Compound	Symmetry	System	Method	Result	experimental value
2H-MoSe2	P63/mmc	under +3% of biaxial strain in the (0001) plane	PBE+D3(BJ)	lattice constant a 3.377 Å; lattice constant c 12.57 Å	unstrained MoSe2 (2H hexagonal, P63/mmc): a = 3.289, c = 12.96 Å (single crystal, single-crystal XRD)
MoWS3Te	P3m1	P atom occupying a S lattice site (PS) (site 1 of 3), 1 in 12	r2SCAN+D3(BJ)	lattice constant a 3.266 Å; lattice constant c 12.60 Å; mean distance from the doped site to its 3 nearest neighbours 2.436 Å; change in volume per atom -0.730 %	-
Li4Zn4As3P	P-43m	Ga substituting for Zn, 6.25% Ga	DFT (PBE)	lattice constant a 5.936 Å; mean distance from the doped site to its 4 nearest neighbours 2.632 Å; change in volume per atom 1.052 %	-
InS	C2/m	under +1% of biaxial strain in the (001) plane	PBE+D3(BJ)	lattice constant a 11.77 Å; lattice constant b 4.013 Å; lattice constant c 4.152 Å	-
Al2Ga3N5	Cm	O atom occupying a N lattice site (ON) (site 4 of 5), 10% O	DFT (PBEsol)	lattice constant a 10.49 Å; lattice constant b 3.156 Å; lattice constant c 7.758 Å; mean distance from the doped site to its 4 nearest neighbours 2.002 Å; change in volume per atom 1.406 %	-
SiGe	P3m1	-	DFT (PBEsol)	lattice constant a 3.920 Å; lattice constant c 25.74 Å	-
Al2InN3	Cmc21	Cd atom occupying an In lattice site (CdIn), 1 in 6	DFT (PBE)	lattice constant a 9.872 Å; lattice constant b 5.670 Å; lattice constant c 5.232 Å; mean distance from the doped site to its 4 nearest neighbours 2.283 Å; change in volume per atom 0.366 %	-
Hf3TaNb2N6	P3m1	Zr substituting for Hf (site 1 of 3), 1 in 12	DFT-LDA	lattice constant a 3.016 Å; lattice constant c 16.29 Å; mean distance from the doped site to its 6 nearest neighbours 2.225 Å; change in volume per atom 0.148 %	-
LiSbTe2	P-421m	-	DFT (PBEsol)	lattice constant a 7.316 Å; lattice constant c 4.346 Å	-
FeB-type TiSi	-	Bi atom occupying a Si lattice site (BiSi), 6.25% Bi	DFT-LDA	lattice constant a 6.466 Å; lattice constant b 3.639 Å; lattice constant c 4.974 Å; mean distance from the doped site to its 9 nearest neighbours 2.709 Å; change in volume per atom 2.988 %	-
NbMoCo4	F-43m	Sc substituting for Nb, 1 in 4	DFT (PBEsol)	lattice constant a 6.594 Å; mean distance from the doped site to its 16 nearest neighbours 2.793 Å; change in volume per atom 0.579 %	-
InScN2	R-3m	-	DFT (PBE)	lattice constant a 3.283 Å; lattice constant c 15.75 Å; density 6.364 g/cm³; mean distance to the nearest neighbour 2.285 Å; shortest distance between two atoms 2.264 Å	-